## orthorhombic AuCuSn₈ in C222
PET-OMat-S (machine-learned potential) results
bulk modulus K: 47 GPa

## SbGaAs2 in Cm
MACE-MPA-0 (machine-learned potential) results
bulk modulus K: 28 GPa

## rock-salt GaAs in Fm-3m
GGA-PBE results
bulk modulus K: 69 GPa
observed: GaAs (F-43m): bulk modulus 74.66 GPa (298 K, isothermal)

## hexagonal La₂F₃Br₃ in P6̄
GGA-PBEsol results
bulk modulus K: 56 GPa

## hexagonal TaC in P6₃/mmc
PET-OMat-S (machine-learned potential) results
bulk modulus K: 241 GPa
observed: TaC (Fm-3m): bulk modulus 344 GPa (room-temperature experiment of Brown et al. 1966)

## Pb2ZrTiO6 in Cm
r²SCAN results
bulk modulus K: 117 GPa
observed: PbZr0.5Ti0.5O3 (alloy): bulk modulus 76 GPa (ceramic, sample possibly porous)

## Pb2GeSiO8 in Cmm2
GGA-PBEsol results
bulk modulus K: 178 GPa

## orthorhombic Al₃PAs₂ in Imm2
GFN1-xTB (tight binding) results
bulk modulus K: 68 GPa